| compound | symmetry | system | theory | remark | result | expt. |
|---|---|---|---|---|---|---|
| orthorhombic Co1 Fe1 | Cmmm, orthorhombic | under biaxial strain of -2% in the (001) plane | GGA-PBE | - | magnetic moment 2.2 μB/atom | unstrained Co1 Fe1 (CsCl type (B2), Pm-3m): saturation moment per atom 2.35 μB (atomically ordered) |
| orthorhombic Lu2 N5 Sc3 | Immm, orthorhombic | - | GGA-PBE | doubtful: it includes the strain energy of another functional's geometry | formation energy -1.9 eV/atom | - |
| MgSnN2 | P3m1 | - | r2SCAN+rVV10 | without LO-TO splitting | highest zone-center phonon 670 cm-1 | - |
| monoclinic Li2 O3 Te1 | Cc, monoclinic | under biaxial strain of -0.5% in the (100) plane | DFT-LDA | - | calculated band gap 2.7 eV | - |
| cubic Gd1 In1 | Pm-3m, cubic | - | GGA-PBEsol | - | bulk modulus 59 GPa | - |
| NiAs-type PtSn | - | - | MACE-MPA-0 (machine-learned potential) | - | lowest optical phonon at the zone centre (negative if imaginary) 77.41 cm⁻¹ | - |
| tetragonal ordered Sn<sub>0.25</sub>Si<sub>0.75</sub> | P-4m2, tetragonal | - | GFN1-xTB (tight binding) | without LO-TO splitting | highest zone-center phonon 455 cm-1 | - |
| baddeleyite-type TiO<sub>2</sub> | P2<sub>1</sub>/c, monoclinic | shear strain of +1.5% between the [001] and [010] directions | r²SCAN | - | calculated band gap 2.7 eV | unstrained TiO2 (phase not stated): band gap 3.03 eV (300 K) |
| fluorite CdF<sub>2</sub> | - | - | GGA-PBEsol | - | hole mass (harmonic mean over directions) 2.760 m_e | - |
| zinc-blende Si<sub>0.5</sub>Ge<sub>0.5</sub> | - | - | PET-OMAD-S (machine-learned potential) | - | shear modulus (Hill average) 46.46 GPa; Young's modulus (Hill average) 115.9 GPa; energy relative to the Imm2 structure 0.56 meV/atom | - |
| tetragonal La2 Li2 O10 Si3 | I4/mmm, tetragonal | - | mBJ | - | hole mass (harmonic mean over directions) 1.201 m_e | - |
| orthorhombic Hg3 S1 Se1 Te1 | Imm2, orthorhombic | - | PET-OMAD-S (machine-learned potential) | - | shear modulus (Hill average) 11.42 GPa; Young's modulus (Hill average) 31.77 GPa; Poisson's ratio (Hill average) 0.391; longitudinal speed of sound in a polycrystal 2.840 km/s; transverse speed of sound in a polycrystal 1.203 km/s; elastic Debye temperature 131.1 K | - |
| trigonal C1 Cd1 S1 Si1 | P3m1, trigonal | - | PBE+D3(BJ) | - | volume 15 Å³/atom | - |
| CoCr2O4 | F-43m | -0.75% biaxial strain in the (111) plane | PET-OMat-S (machine-learned potential) | - | energy relative to the unstrained cell 1.244 meV/atom; mean in-plane stress, positive in tension -2.458 GPa | - |
| orthorhombic Co1 Fe3 Mn4 Pt4 | Pmm2, orthorhombic | - | GGA-PBE | - | density of states within about 0.4 eV of the Fermi level 1.097 states/eV per atom; spin polarisation near the Fermi level -28.09 %; largest spin moment on one atom 3.540 μB | - |
| hexagonal B1 P1 | P6<sub>3</sub>/mmc, hexagonal | - | r2SCAN+rVV10 | - | volume 16 Å³/atom | B1 P1 (F-43m): volume 11.68 Å³/atom (diffraction) |
| Bi3 Br3 Pt4 Tl2 | - | ultrathin sheet | GGA-PBE | doubtful | electron affinity 3.7 eV | - |
| monoclinic ordered K<sub>0.5</sub>Li<sub>0.5</sub>Ta<sub>0.5</sub>Nb<sub>0.5</sub>O<sub>3</sub> | C2, monoclinic | cell parameters taken from LiAgTaNbO<sub>6</sub> | GGA-PBE | - | hole mass (harmonic mean over directions) 1.832 m_e | - |
| orthorhombic Al1 In3 N6 Sc2 | Pmmm, orthorhombic | - | r²SCAN | - | volume 12 Å³/atom | - |
| ZrTiN2Cl2 | Pmm2 | - | B3LYP | - | calculated smallest direct gap 2.443 eV | - |
| hexagonal Ga1 Te1 | P6<sub>3</sub>/mmc, hexagonal | cell parameters taken from GaSe | DFT-LDA | - | density of states within about 0.2 eV of the Fermi level 0.078 states/eV per atom | - |
| orthorhombic ordered In<sub>0.5</sub>Al<sub>0.5</sub>As | Pmn2<sub>1</sub>, orthorhombic | - | HSE06@PBE | - | calculated smallest direct gap 1.351 eV | - |
| NaFeTi2F11 | C2/m | - | PBE+U | - | largest spin moment on one atom 3.790 μB | - |
| orthorhombic Br1 F3 | Cmc2<sub>1</sub>, orthorhombic | - | GW (G0W0 from PBE) | - | calculated band gap 5.1 eV | - |